Calculated properties

[HSE06] delafossite AgAlO2 (R-3m), Li substituting for Al, 1 in 16: calculated widest gap near the Fermi level = 2.857 eV, calculated gap between filled and empty levels = 0.000 eV; vs lab value: undoped AgAlO2 (3-layer polytype, R-3m): band gap 3.2 eV (powder, diffuse reflectance)
[HISS] NbWMo2 (F-43m, #216): density of states within about 0.2 eV of the Fermi level = 0.326 states/eV per atom, mean Fermi velocity = 9.364 10⁵ m/s
[r2SCAN] Ti3NiS6 (11-20) surface (R-3, #148), slab thickness = 5.8 Å: mean distance to the nearest neighbour = 2.303 Å, distance between the film's outermost nuclei = 5.391 Å, shortest distance between two atoms = 2.265 Å
[HSE06] W2MoS4Te2, neutral Mo on the Te site (Mo_Te) (next to 1 Mo and 2 W) in a sheet, calculated in a cell of 27 atoms (remark: doubtful): ionization energy = 4.62 eV
[HISS] Ga2AlN2P (100) surface (Imm2, #44), slab thickness = 5.1 Å (remark: doubtful: it includes the strain energy of another functional's geometry): surface energy = 1.28 J/m2
[PBEsol] Ba2Zn4Ga3Ge (C222, #21), Al on the Ga site (Al_Ga) (5-fold site), 1 of 9 replaced: substitution energy = 0.39 eV
[r2SCAN] La2SnGe2 (P4/mbm): density of states within about 0.4 eV of the Fermi level = 0.440 states/eV per atom
[HSE06] Si8Ge5Sn3 (P1, #1), neutral missing Ge atom (V_Ge) (site 2 of 5), calculated in a cell of 32 atoms: density of states within about 0.4 eV of the Fermi level = 0.157 states/eV per atom